First-principles data

| Crystal | Symmetry | Case | Theory | Remark | Result | measured |
|---|---|---|---|---|---|---|
| Sb2S3 | - | two-dimensional (2D) nanosheet, biaxially strained in plane by +0.5% | PBEsol | - | electron affinity χ 5.25 eV | - |
| purple plague (AuAl2) | - | +0.8% [001] uniaxial strain | PBE | - | volume per atom 18.5 Å^3/atom | unstrained AuAl2 (Fm-3m): volume = 18.00 Å³/atom (diffraction) |
| barium lead hafnium oxide Ba2PbHf3O9 | P4/mmm | ε_biax = -0.75% in the (110) plane | PBE | - | average electron effective mass 0.92 m0 | - |
| 6H-SiC | P63mc | +2.4% biaxial strain in the (11-20) plane, other dimensions held | r²SCAN+D4 | - | calculated minimum direct band gap 3.421 eV | unstrained SiC (cubic, F-43m): smallest direct gap = 6.0 eV (300 K) |
| CaTiNP | R3m | - | LDA | - | electronic DOS in a window of about ±0.2 eV centered on the Fermi energy 0.259 states/eV per atom; ⟨v_F⟩ 5.011 10⁵ m/s | - |
| CdI2-type SnSe2 | - | +1% [1-100] uniaxial strain | LDA | doubtful: the gap is so narrow that the bands may be crossed or inverted | calculated band-gap energy 0.14 eV | unstrained SnSe2 (1T layered hexagonal (trigonal), P-3m1): band gap = 1.0 eV (optical absorption) |
| intermetallic MnCo3 | P6_3/mmc | - | MACE-MPA-0 (machine-learned potential) | - | volume per atom 11.1 Å^3/atom | - |
| hafnium zirconium copper silicide HfZrCu2Si4 | P4mm | - | PBEsol | - | electronic DOS in a window of about ±0.2 eV centered on the Fermi energy 0.395 states/eV per atom | - |
| tantalum titanium silicide TaTi3Si4 | Pmmm | -3% [001] uniaxial strain | PET-MAD-S 1.6 (machine-learned potential) | - | volume per atom 14.7 Å^3/atom | - |
| GaAl7As8 | P-4m2 | +2% biaxial strain in the (001) plane | r2SCAN | - | E_strained − E_unstrained 6.581 meV per atom; average in-plane stress (σ_xx + σ_yy)/2 (tensile > 0) 2.255 GPa | - |
| scandium indium nitride ScInN2 | P4/nmm | - | PET-OMAD-S (machine-learned potential) | - | lowest ω_opt(Γ) (< 0 if imaginary) 112.0 1/cm | - |
| intermetallic PdNi3In2 | P-6m2 | - | PBEsol | - | volume per atom 15.8 Å^3/atom | - |
| Na2Ti2Sb2O | I4/mmm | ε_biax = +2.4% in the (001) plane | PBE | - | volume per atom 21.2 Å^3/atom | unstrained Na2Ti2Sb2O (I4/mmm): volume = 20.40 Å³/atom (diffraction) |
| tantalum tungsten carbide Ta3W2C5 | R-3m | at 4 GPa | PBEsol | doubtful | electronic DOS in a window of about ±0.2 eV centered on the Fermi energy 0.321 states/eV per atom | - |
| B2NP | R3m | ε_biax = +0.8% in the (11-20) plane | LDA | - | volume per atom 8.6 Å^3/atom | - |
| SO6I2 | C2/c | +0.75% shear strain between [010] and [100] | LDA | - | calculated band-gap energy 1.68 eV | - |